First-principles data

At the AM05 level, AgCrZr₂ (space group P4/mmm) (remark: doubtful: it includes the strain energy of another functional's geometry) shows an E_form of 0.03 eV/atom. At the LDA level, cinnabar-type HgSe (space group P3221) (at 2 GPa) shows a volume per atom of 23.2 Å³ per atom. Experimentally, HgSe (F-43m) at ambient pressure has a volume of 28.07 Å³/atom (diffraction). At the PBEsol+DMFT level, güggenite (Cu₂MgO₃) (-1% uniaxial deformation along [100]) shows a largest lasting magnetic moment of any d shell in the paramagnetic regime of 0.852 μB and an instantaneous d-shell moment (maximum over sites) of 0.937 μB. At the MACE-MPA-0 (machine-learned potential) level, Ca₂SrTe₃ (space group C2/c) shows a bulk modulus B of 34 GPa. According to HSE06, CuAu-ordered CuInS2 (space group P-4m2) has a length of lattice vector a of 3.944 angstrom, a lattice parameter c of 5.517 angstrom, a crystal density of 4.693 g/cm³, an average distance from each atom to its closest neighbor of 2.374 angstrom, a minimum first-shell coordination distance d_min of S of 2.340 angstrom and a longest S–neighbour distance in the first coordination sphere of 2.477 angstrom. Measurements on CuInS2 (P-4m2) find a = 3.932, c = 5.498 Å (single crystal, single-crystal X-ray diffraction). Measurements on CuInS2 (tetragonal, I-42d) find a density of 4.73 g/cm³. According to WC, H₆MgPbSr (space group P3m1) (+2.4% shear deformation between [0001] and [11̄00]) has a calculated energy band gap of 1.25 eV. At the HSE06 level, Hf₄LaO₁₄Y₃ (space group R3̄m) (-1.5% (0001) biaxial strain) shows a length of lattice vector a of 7.314 angstrom, a lattice parameter c of 18.39 angstrom, a crystal density of 7.859 g/cm³, an average distance from each atom to its closest neighbor of 2.100 angstrom, a minimum first-shell coordination distance d_min of Y of 2.217 angstrom and a longest Y–neighbour distance in the first coordination sphere of 2.531 angstrom. According to r2SCAN+rVV10, C₁₂F₈N₄S₂ (space group C2/m) has a volume per atom of 12.3 Å³ per atom. At the r2SCAN level, Ta2CrFeRu2 (space group C2/m) (+4.5% uniaxial strain along [100]) (remark: doubtful) shows a longest Ta–neighbour distance in the first coordination sphere of 3.109 angstrom and an average transverse strain of -1.127 %. At the PBEsol level, Au5In2Sn2 (space group P-3m1) (remark: doubtful) shows a DOS within ~0.2 eV of EF of 0.350 states/eV per atom. At the PBEsol level, HgZn6Te7 (space group R3m) shows a volume per atom of 28.9 Å³ per atom. At the rev-vdW-DF2 level, GeMnO₂ (space group Cmc2₁) shows a volume per atom of 13.5 Å³ per atom. According to SCAN, S₃Se₄Sn₈Te (space group P4/mmm) has a volume per atom of 26.7 Å³ per atom. According to rVV10, C₄H₇I₂NS₂ (space group Cc) (external pressure of 2.5 GPa) (remark: doubtful) has a harmonic average of the effective mass of holes over crystal directions of 2.459 m_e. According to LDA, MgO₆Sn₅ (space group P4mm) (external pressure of 4.5 GPa) (remark: doubtful: the gap is so narrow that the bands may be crossed or inverted) has a calculated minimum direct band gap of 1.447 eV. At the PBEsol level, AlGa₂P₃ (space group Cm) (external pressure of 3 GPa) shows a volume per atom of 19.6 Å³ per atom.